Simulation summary

* V2W3Al (C2/m): DFT-r2SCAN (remark: metallic, and in good metals electrons carry most of the heat) ratio of bulk to shear moduli (K/G) 2.52, longitudinal acoustic velocity 5.30 km/s, shear wave velocity 2.70 km/s, Debye sound velocity vD 3.03 km/s, Debye temperature θD 366 K, κL,min 0.98 W/(m·K)
* CmHBr2 (P63/mmc): r2SCAN+rVV10 shifted to the HSE06 gap n∞ 2.08, electronic part of the relative permittivity (εel) 4.34, real part of the complex refractive index at 589 nm 2.14, optical anisotropy Δn in the long-wavelength limit 0.076, birefringence at 589 nm 0.087, Abbe's number 28
* Ta3VSe6 (P6322): DFT-r2SCAN electric field gradient Vzz at V 1.30 ×10²¹ V/m², electric field gradient asymmetry η at the vanadium nucleus 0.06, absolute value of the nuclear quadrupole coupling constant of vanadium 1.64 MHz, highest zero-field quadrupole resonance frequency of the V nuclei 0.351 MHz, electric field gradient Vzz at Se 4.64 ×10²¹ V/m², electric field gradient asymmetry η at the selenium nucleus 0.22
* ZrAuZn (P-6m2): DFT-r2SCAN interband ε2 at 3 eV 11, interband ε2 at 5 eV 6.9
* β-TiCu4: DFT-r2SCAN formation enthalpy -0.09 eV per atom; vs lab value: formation enthalpy = -27.65 kJ/mol (calorimetry)
* Sr2AgAs2 (C2/m): r2SCAN+rVV10 average Bader volume of Sr 20.0 Å^3, average Bader volume of Ag 24.5 Å^3, average Bader volume of As 33.7 Å^3
* Mn3CoP4 (Pm): DFT-r2SCAN Drude plasma energy ħΩ_p 1.90 eV, root mean square (RMS) electron velocity on the Fermi surface 2.81 ×10⁵ m/s, ρ·λ 41.3 ×10⁻¹⁶ Ω m², min. plasma freq. 0.85 eV, maximum Drude plasma frequency 2.83 eV, product of bulk resistivity and mean free path (ρ0λ) along the optimal axis 19.7 ×10⁻¹⁶ Ω m²
* Hf2ZrIn (P4/mmm): DFT-r2SCAN Drude plasma energy ħΩ_p 3.74 eV, root mean square (RMS) electron velocity on the Fermi surface 3.95 ×10⁵ m/s, ρ·λ 14.2 ×10⁻¹⁶ Ω m², min. plasma freq. 3.67 eV, maximum Drude plasma frequency 3.88 eV, product of bulk resistivity and mean free path (ρ0λ) along the optimal axis 13.4 ×10⁻¹⁶ Ω m²
* Li2ZnSnTe4 (Pc): r2SCAN+rVV10 average Bader charge of Li 0.87 e, average Bader charge of Zn 0.60 e, average Bader charge of Sn 0.85 e, average Bader charge of Te -0.80 e
* LiGeN (P63mc): r2SCAN+rVV10 per-atom electron population of the occupied Ge(4s) states 1.3, Ge 4s-band center vs. VBM (occupied states) -6.69 eV, per-atom electron population of the occupied Ge(4p) states 1.8, Ge 4p-band center vs. VBM (occupied states) -3.20 eV, per-atom electron population of the occupied N(2p) states 4.3, N 2p-band center vs. VBM (occupied states) -3.66 eV
* HfTiCoCu (F-43m): DFT-r2SCAN hafnium site moment -0.20 μB, titanium site moment -0.66 μB, cobalt site moment 1.54 μB, copper site moment -0.08 μB
* Na3EuF6 (R-3): r2SCAN shifted to the HSE06 gap n∞ 1.34, electronic part of the relative permittivity (εel) 1.81, real part of the complex refractive index at 589 nm 1.35, optical anisotropy Δn in the long-wavelength limit 0.028, birefringence at 589 nm 0.029, Abbe's number 110